DFT results

[MACE-MPA-0+D3(BJ) (machine-learned potential)] Mg3Hg2SeTe4 (R3m, no. 160), +2% biaxial strain in the (0001) plane: V/N = 33 Å3/atom
[MS1] Ta3MoN2 (P3m1, no. 156): V/N = 13 Å3/atom
[r2SCAN] AuZrPO5 (C2/c): V/N = 14 Å3/atom
[revTPSS] Ba2MgSeO6 (Fm-3m, no. 225), +2.4% biaxial strain in the (001) plane: V/N = 13 Å3/atom
[PET-MAD-S 1.6 (machine-learned potential)] AgPtCu2 (P2/c, no. 13), +1% biaxial strain in the (001) plane: V/N = 14 Å3/atom
[SevenNet-0 (machine-learned potential)] LaYFe2CSi2 (Cm, no. 8), +2.4% uniaxial strain along [010]: V/N = 17 Å3/atom
[LDA] ZrTeFI (R3m, no. 160): V/N = 23 Å3/atom
[PBEsol] Zr2WTi2C5 (R-3m, no. 166), at 4 GPa: V/N = 11 Å3/atom
[SevenNet-0+D3(BJ) (machine-learned potential)] Sr2LuO3F (P4/nmm, no. 129): V/N = 16 Å3/atom
[PET-OMAD-S (machine-learned potential)] HfTa (Pm-3m, no. 221): V/N = 19 Å3/atom
[r2SCAN] UPdSb2 (P4/nmm, no. 129) (remark: not the ground state; doubtful): V/N = 24 Å3/atom
[HSE06] TiIrCu4 (F-43m, no. 216): V/N = 13 Å3/atom
[r2SCAN] cubic Sr2NiWO6 (Fm-3m): V/N = 12 Å3/atom; vs observed: Sr2NiWO6 (I4/m): volume 12.22 Å³/atom (diffraction)
[PET-OMat-S (machine-learned potential)] α-CsReO4, at 4 GPa: V/N = 19 Å3/atom
[MACE-MPA-0+D3(BJ) (machine-learned potential)] Ac2Lu4O8IBr (I4/mmm, no. 139): V/N = 18 Å3/atom
[r2SCAN] Ir3CuN (Pm-3m): V/N = 13 Å3/atom
[r2SCAN] Ba2Mg4CoPt (Pm) (remark: doubtful): V/N = 27 Å3/atom
[WC] Cs2H2SSe (P-1): V/N = 31 Å3/atom
[PBEsol] Ag3In (I4/mmm), -1.6% uniaxial strain along [001]: V/N = 18 Å3/atom; vs observed: unstrained Ag3In (Pm-3m): volume 17.79 Å³/atom (diffraction)
[rVV10] FeIr6Cu (P4/mmm, no. 123), -3.6% uniaxial strain along [110]: V/N = 14 Å3/atom
[vdW-DF-cx] KScRu2O6 (P4/mmm, no. 123), at 12 GPa: V/N = 11 Å3/atom
[PBEsol] rhombohedral NaNiO2: V/N = 10 Å3/atom; vs observed: NaNiO2 (C2/m): volume 9.98 Å³/atom (diffraction)
[r2SCAN] FeCo6Ga3 (P21/m), +3% uniaxial strain along [100]: V/N = 12 Å3/atom
[PBEsol] V2CO (P63/mmc, no. 194): V/N = 9 Å3/atom